Simulation summary

- C9H5N [#2], at 1 gigapascals: HSE06+D3(BJ) computed E_g 3.84 eV
- Mg2MnSe3 [#44], FM configuration: DFT-HSE06 computed E_g 2.76 eV
- Ga4B3As7 [#160], (0001) plane strained biaxially by -1%: DFT-HSE06 computed E_g 1.11 eV
- GdCo2Ge2 [#139]: PBEsol+SOC computed E_g 0.00 eV
- CdPbO3 [#148]: DFT-HSE06 computed E_g 1.24 eV
- LaAlC [#63]: DFT-HSE06 computed E_g 0.00 eV
- AlB2-type niobium diboride [#191]: WC computed E_g 0.00 eV; vs measured: band gap 0 eV (a metal, no gap)
- Y4PbPTe2 [Imma]: DFT-HSE06 computed E_g 0.00 eV
- C4H5BrN2O [#2], at 1 gigapascals: HISS computed E_g 5.46 eV
- Sc3PSe2 [#15]: DFT-r2SCAN computed E_g 0.00 eV
- CaAgAsS4 [#82]: DFT-r2SCAN computed E_g 1.92 eV
- tetragonal yttrium disilicide, (110) plane strained biaxially by +0.5%: DFT-HSE06 computed E_g 0.00 eV; vs measured: unstrained YSi2 (phase not stated): band gap 0 eV (metallic, no gap)
- Cu2BiSbS2F4 [#38]: DFT-HSE06 computed E_g 3.02 eV
- Ir2Mo2Si3Ge [P4mm]: DFT-HSE06 computed E_g 0.00 eV
- strontium orthoplumbate (Sr2PbO4) [#14]: DFT-r2SCAN computed E_g 1.92 eV; vs measured: Sr2PbO4 (Pbam): optical gap 1.75 eV (roughly, at room temperature, by diffuse reflectance, on a powder)
- PtAg6 [#139]: WC computed E_g 0.00 eV